Formula; Symmetry; Case; expt.; Theory; Volume [Å³ per atom]
titanium palladium germanide (TiPdGe); P-62m, no. 189; under uniaxial strain of -2% in the [11-20] direction; unstrained TiPdGe (P-62m): volume = 15.52 Å³/atom (293 K, diffraction); DFT (PBEsol); 15.2
hafnium titanium nitride (HfTi3N2); Pmn2_1, no. 31; biaxially strained by -2.4% in the (001) plane; -; r2SCAN meta-GGA; 12.8
3C-BaRuO3; -; -; BaRuO3 (R-3m): volume = 13.78 Å³/atom (diffraction); DFT (PBEsol); 12.7
intermetallic LiHo4Fe4Cu3; P6_3mc, no. 186; -; -; DFT (PBE); 18.0
indium gallium nitride (InGaN2); P3m1, no. 156; biaxially strained by -1.2% in the (0001) plane; -; DFT (PBEsol); 13.2
CsRbGeBrI5; Imm2, no. 44; -; -; DFT (PBEsol); 38.7
cubic BaTiO3; Pm-3m; -1.2% uniaxial strain along [110]; unstrained BaTiO3 (Pm-3m): volume = 12.89 Å³/atom (diffraction); rigid-ion Morse (force field); 12.8
intermetallic Mo2Rh3; P-3m1, no. 164; -; -; r2SCAN meta-GGA; 14.6
lanthanum aluminum carbide (La3AlC); Pm-3m, no. 221; -; -; DFT (PBEsol); 27.1
barium hafnium tin oxide (Ba3Hf2SnO9); Cmmm, no. 65; under 10 GPa; -; DFT-LDA; 13.3
double perovskite Ba2YBiO6; -; -; volume = 15.73 Å³/atom (diffraction); PET-OMAD-S (machine-learned potential); 15.7
Os; P63/mmc; -; volume = 13.99 Å³/atom (diffraction); DFT-LDA; 13.6